- Sn2P2Te5 (P-3m1): r2SCAN+rVV10+SOC volume per atom 28 Å³ per atom
- Ba2N2Br (C2/c): PET-OMat-S (machine-learned potential) (remark: without LO-TO splitting) highest optical phonon frequency at Γ 1284 cm⁻¹
- VAs2 (P6_422): r2SCAN formation energy 0.0 eV atom⁻¹
- Lu2AsBi (R-3m), -1.2% isotropic strain within the (0001) plane: PBEsol+D3 electronic DOS in a window of about ±0.2 eV centered on the Fermi energy 0.195 states/eV per atom, Fermi-surface average of v_F 6.917 10⁵ m/s
- Pb2SeTe (Pmm2), +2.4% uniaxial strain along [010]: optB88-vdW volume per atom 33 Å³ per atom
- GeS2 (I-42d): LDA (remark: doubtful: it relaxed to a cell whose proportions differ from the given one's by over 8%) volume per atom 22 Å³ per atom [observed: volume = 22.88 Å³/atom (diffraction)]
- Cu2Sn3Al (Fmm2), [010] axis strained by -3.6%, remaining dimensions unchanged: MACE-MPA-0 (machine-learned potential) lowest zone-center optical phonon frequency (negative if imaginary) 58.57 cm⁻¹
- Heusler TiRu2Al (Fm-3m): PET-OMat-S (machine-learned potential) volume per atom 14 Å³ per atom